Calculated properties

crystal  symmetry  system  method  result  expt.
hexagonal zinc telluride  P63mc, hexagonal  -2% uniaxial strain along [11-20]  r2SCAN meta-GGA  electron effective mass 0.12 m_e  unstrained ZnTe (F-43m): electron mass 0.13 m_e
TiCu2Al  P63/mmc  +1.5% biaxial strain in the (0001) plane, other dimensions held  revTPSS  density of states within about 0.2 eV of the Fermi level 0.430 states/eV per atom  -